DFT results

compound & symmetry & case & method & remark & calculated band gap E$_{g}$ [eV] & expt. \\
\hline
C$_{16}$H$_{10}$HgN$_{4}$O$_{2}$ & P-1 & - & HSE06+D3 & - & 2.9 & - \\
sulphur & C2/m & P = 2 GPa & rev-vdW-DF2 & doubtful: the gap is so narrow that the bands may be crossed or inverted & 0.1 & S (Fddd) at ambient pressure: band gap = 2.5 eV \\
Ca2ZrSnS6 & P21/c & - & r2SCAN & - & 1.0 & - \\
AgHgPS$_{4}$ & I-4 & lattice parameters set to NaHgPS$_{4}$ values & r2SCANh & - & 2.0 & unstrained AgHgPS4 (Pc): band gap = 2.63 eV (optical band gap) \\
Ni$_{2}$AuCuIn$_{8}$ & P422 & +2.25% shear, axes [001] and [110] & HSEsol & - & 0.0 & - \\
Pt3Al & Pm-3m & - & HSE06 & - & 0.0 & - \\
Ba2CaS3 & P-3m1 & - & HSE06 & - & 3.1 & - \\
Sr$_{2}$CdO$_{3}$ & I4/mmm & - & r2SCAN & - & 2.0 & - \\
HfGeO4 & I-4m2 & - & evGW0@r2SCAN & - & 5.5 & - \\
AuCuIn$_{2}$Se$_{2}$Te$_{2}$ & C2 & lattice parameters set to AgCuIn$_{2}$Se$_{2}$Te$_{2}$ values & HSE06 & - & 0.3 & - \\
MgZrFeGe2 & C2/m & - & r2SCAN+rVV10 & - & 0.0 & - \\
ScPt2Zn & P4/mmm & - & HSE06 & - & 0.0 & - \\